Calculated properties

Q: What does revPBE give for the (0001) surface of hcp Li (space group P63/mmc) (5.0 Å film)?
A: The average DOS within approximately ±0.2 eV of the Fermi level is 0.509 states/eV per atom.

Q: What does DFT-PBEsol give for a (11-20)-oriented rhombohedral KLuF₄ surface (space group R-3m, #166) (5.9 Å thin film)?
A: The E_surf is 0.34 J/m².

Q: What does PBE+D3(BJ) give for a (100)-oriented tetragonal MgPbO₂ surface (space group P4/nmm, #129) (4.0 Å thin film) (remark: doubtful: it includes the strain energy of another functional's geometry)?
A: The E_surf is 0.89 J/m².

Q: What does revTPSS give for Te substituting for As in Al4P3As (space group Amm2) (under -1.2% of biaxial strain in the (001) plane, 1 in 4) (remark: doubtful: it includes the strain energy of another functional's geometry)?
A: The energy of substitution is 1.22 eV.

Task: estimate the PBE0@PBE result for rhombohedral ordered Cd₀.₅Zn₀.₅Se₀.₅Te₀.₅ (space group R3m, #160).
Answer: theoretical widest band gap in the vicinity of the Fermi level 2.254 eV and theoretical E_LUMO − E_HOMO 2.254 eV

Q: What does MACE-MPA-0 (machine-learned potential) give for triclinic TaNb₂WO₈ (space group P-1, #2) (remark: doubtful: it relaxed to a cell whose proportions differ from the given one's by over 8%)?
A: The volume per atom is 12.5 A^3/atom.

Q: What does DFT-PBEsol give for c-Si?
A: The volume per atom is 20.1 A^3/atom.
When it is measured, the volume is 20.02 Å³/atom (300 K, diffraction).

Q: What does PET-OMat-S (machine-learned potential) give for a neutral Sc antisite on the Si site (Sc(Si)) in cubic Sc₄Ir₇Si₆ (space group Im-3m, #229) (34-atom supercell, elemental reference states)?
A: The formation enthalpy is 1.16 eV.